Calculated properties

DFT-PBEsol run on (11-20) TaCoNiSi3 surface in R3m, d_slab = 7.7 Å finished: computed band gap = 0.00 eV
r2SCAN+rVV10 run on IrPtCo6Ni2 in Pm finished: computed band gap = 0.00 eV
DFT-r2SCAN run on Rb2NaNiF6 in Fm-3m (remark: doubtful: the run may have ended in a false, metastable or unconverged electronic or spin state) finished: computed band gap = 0.00 eV
HISS run on LaRuFeP2 in I-4m2 finished: computed band gap = 0.00 eV
B1WC run on ordered Li3As0.5P0.5 in Amm2 finished: computed band gap = 1.26 eV
TM run on Sn2TeS6 in P-31m finished: computed band gap = 0.98 eV
DFT-r2SCAN run on KNa2YBr6 in R3 finished: computed band gap = 5.04 eV
DFT-HSE06 run on Fe4PdNi7 in P-1 finished: computed band gap = 0.00 eV
AK13 run on ordered Cs0.5Rb1.5CaH4 in Amm2 finished: computed band gap = 5.84 eV
HSE12s run on Cs2TaBr6 in Fm-3m, (110) surface, 15.1 Å film finished: computed band gap = 0.00 eV
r2SCAN+SOC run on TiRu2Si in Fm-3m, (110) surface, 18.9 Å film finished: computed band gap = 0.00 eV; vs measured: bulk TiRu2Si (Fm-3m): band gap = 0.24 eV (polycrystal)
DFT-HSE06 run on Sc2TiZn3 in P4/mmm, (110) surface, 13.7 Å film finished: computed band gap = 0.00 eV
DFT (LDA) run on (11-20) GaB2P2Sb surface in P3m1, d_slab = 9.0 Å finished: computed band gap = 0.26 eV
HISS+SOC run on ordered ScSe0.8S0.2 in I4/m finished: computed band gap = 0.00 eV
BEEF-vdW run on HfCu2In in Fm-3m, (110) surface, 8.9 Å film finished: computed band gap = 0.00 eV
HSE06+D3(BJ) run on HfZrS4 in Cm finished: computed band gap = 1.79 eV
DFT-HSE06 run on Zn3S2Te in P3m1, (11-20) surface, 4.0 Å film finished: computed band gap = 3.71 eV
DFT-HSE06 run on MgPb2SSe2 in Imm2 finished: computed band gap = 1.00 eV
DFT-r2SCAN run on CaTaIr in P4/nmm finished: computed band gap = 0.00 eV
DFT-HSE06 run on (001) Ti3Ga2N surface in P4_132, d_slab = 8.5 Å finished: computed band gap = 0.00 eV
DFT (LDA) run on ordered YTe0.125Se0.125S0.75 in Immm finished: computed band gap = 0.00 eV
B1WC run on ordered Si0.5Ge0.5BiTe3 in P31m finished: computed band gap = 1.20 eV
HISS run on (11-20) Au2InSn surface in R3m, d_slab = 7.9 Å finished: computed band gap = 0.00 eV
HSE06+D3(BJ) run on TiTe3 in P21/m finished: computed band gap = 0.00 eV
DFT-HSE06 run on (100) In3NSb2 surface in I-4m2, d_slab = 6.3 Å finished: computed band gap = 0.24 eV
DFT-r2SCAN run on Zn2AlNO2 in Cmc21 finished: computed band gap = 2.30 eV
DFT-r2SCAN run on ordered GaTe0.25Se0.5S0.25 in P2/m finished: computed band gap = 1.35 eV
HSEsol run on GaAl4P4As in Cm, (010) surface, 5.8 Å film finished: computed band gap = 1.04 eV
DFT (LDA) run on CrN in I4/m finished: computed band gap = 0.00 eV
HSEsol run on (100) Sr2NbO4 surface in I4/mmm, d_slab = 6.0 Å finished: computed band gap = 0.00 eV
DFT-r2SCAN run on CuInSnTeSe3 in P1 finished: computed band gap = 0.56 eV
HISS run on Y2FeIrGa4 in Amm2 (remark: not the ground state) finished: computed band gap = 0.00 eV